Computed values

[DFT-HSE06] rhombohedral Bi2Se3 (#166): computed E_g^dir = 1.27 eV; vs experiment: band gap = 0.2 eV (trigonal layered, optical measurement)
[G₀W₀@HSE06] Cs2TlAgBr6 (Fm-3m), on the HSE06 structure: computed E_g^dir = 0.87 eV; vs experiment: band gap = 0.95 eV (double perovskite, direct, parity-forbidden transition)
[DFT-HSE06] BaBi(PO4)2 (#147): computed E_g^dir = 1.13 eV, computed band gap including spin-orbit coupling = 1.06 eV
[G₀W₀@r²SCAN] orthorhombic Cu2CdGeS4, geometry optimized with r2SCAN: computed E_g^dir = 1.63 eV; vs experiment: band gap = 2.05 eV (orthorhombic)
[r²SCAN+U+rVV10] CrH2Br6 (C2/c): computed E_g^dir = 0.91 eV